DFT results

formula & symmetry & system & experimental value & functional & remark & result \\
\hline
Ti$_{3}$Hf$_{2}$C$_{2}$N$_{3}$ & Cm & - & - & SevenNet-0 (machine-learned potential) & - & volume 10.8 Å^3/atom \\
HfSnS$_{3}$Se & P3m1 & -1.2% axial strain in the [1-100] direction & - & rev-vdW-DF2 & - & volume 23.2 Å^3/atom \\
SrO$_{2}$ & I4/mmm & - & volume 13.76 Å³/atom (diffraction) & MACE-MPA-0 (machine-learned potential) & - & volume 14.8 Å^3/atom \\
Hf$_{2}$NbVO$_{8}$ & Cmm2 & -3% axial strain in the [100] direction & - & PBEsol & doubtful & N(E) within ~0.4 eV of E$_{F}$ 0.311 states/eV per atom; DOS spin polarization near E$_{F}$ 95.33 %; E(ε) − E(0) 14.87 meV/atom \\